DFT results

Compound	Space group	Case	Functional	Remark	Result	measured
LiScBr$_{4}$	P2/m	-	optB88-vdW	-	average volume per atom 27.3 A^3/atom	-
Sr$_{3}$InO	Pm$\bar{3}$m	-	HSE06	without LO-TO splitting	highest-frequency Γ mode without LO–TO splitting 219 cm⁻¹	-
K$_{3}$ClBr$_{2}$	P$\bar{3}$m1	under 1.5 GPa	optB88-vdW	-	average volume per atom 31.7 A^3/atom	-
Cu₂ScAlSe₄ (copper scandium aluminum selenide)	I4̄2m, #121	+1% biaxial strain in the (001) plane	HSE06	-	calculated VBM–CBM gap 2.30 eV	-
titanium(I) fluoride (TiF)	R$\bar{3}$m	under 6 GPa	r2SCAN+D3(BJ)	without LO-TO splitting	highest-frequency Γ mode without LO–TO splitting 571 cm⁻¹	-
HfGa2Al	I4/mmm	-	WC	-	density of electronic states g(E) within roughly 0.2 eV on either side of the Fermi level 0.291 states/eV per atom; average Fermi velocity 7.091 10⁵ m/s	-
Li₂TiI₆ (lithium titanium iodide)	R3̄, #148	on the lattice of Li2HfI6	HSE06+D3	-	calculated VBM–CBM gap 1.91 eV	-
AlZn3	R-3m	+1.5% biaxial strain in the (0001) plane	r2SCAN	-	lattice constant a 5.668 Å; lattice parameter c 6.506 Å; mass per unit volume 6.142 g cm⁻³; mean nearest-neighbour (NN) spacing 2.716 Å; minimum first-shell coordination distance d$_{min}$ of Zn 2.716 Å; maximum first-shell bond length around zinc 2.834 Å	-
Co2Si	Fm-3m	-	PBEsol	-	minimum optical phonon frequency ω$_{min}$ at the Γ point (imaginary modes negative) 245.1 cm⁻¹	-
γ''-NbNi$_{3}$	I4/mmm	-	PET-OMat-S (machine-learned potential)	-	minimum optical phonon frequency ω$_{min}$ at the Γ point (imaginary modes negative) 172.7 cm⁻¹	-
TaSnPtS$_{6}$	Cm	-	rVV10	-	formation energy from the elements -0.65 eV atom⁻¹	-
Rb$_{5}$NaSOTe	P4mm	-	SevenNet-l3i5 (machine-learned potential)	-	average volume per atom 43.5 A^3/atom	-
CsKScBiTe$_{4}$	P2/m	-	HSE06	-	average volume per atom 36.8 A^3/atom	-
NbCo4Ga	F-43m	-	PET-OMat-S (machine-learned potential)	-	formation energy from the elements -0.14 eV atom⁻¹	-
Hf2TaAlC4	Pmmm	-	r2SCAN	-	density of electronic states g(E) within roughly 0.2 eV on either side of the Fermi level 0.116 states/eV per atom	-
dizirconium silicide (Zr$_{2}$Si)	I4/mcm	(001) plane strained biaxially by -1.6%	r2SCAN	-	average volume per atom 19.0 A^3/atom	unstrained Zr2Si (I4/mcm): volume 19.39 Å³/atom (diffraction)
Ga$_{2}$SbP	I$\bar{4}$2d	-	HSE06	-	average volume per atom 24.2 A^3/atom	-
Pb$_{3}$Zr$_{2}$TiO$_{9}$	P3m1	-	mBEEF	doubtful: it includes the strain energy of another functional's geometry	formation energy from the elements -2.63 eV atom⁻¹	-
FeCoS$_{2}$	P$\bar{4}$m2	-	PBEsol+SOC	doubtful: it includes the strain energy of another functional's geometry	mixing energy relative to FeS and CoS in the P4/nmm structure -44.41 meV atom⁻¹	-
As$_{2}$SnSe$_{5}$	P1	-	B3PW91	-	calculated VBM–CBM gap 2.03 eV	-
titanite-type CaGe$_{2}$O$_{5}$	C2/c	-	HSE06	-	calculated E$_{g}$^dir 4.673 eV	-
Ti$_{2}$TaAl$_{3}$	P2/m	-	EAM (force field)	doubtful: it relaxed to a cell whose proportions differ from the given one's by over 8%	average volume per atom 17.5 A^3/atom	-
NaLi$_{2}$P	Fm$\bar{3}$m	-	PBEsol on HSE06 bands + spin-orbit coupling	-	orientation-averaged electron mobility at 300 K 142.4 cm² V⁻¹ s⁻¹; isotropically averaged hole mobility (T = 300 K) 43.50 cm² V⁻¹ s⁻¹	-
ZrRhCoAl	F$\bar{4}$3m	-	PBEsol	not the ground state	bulk modulus 180 GPa	-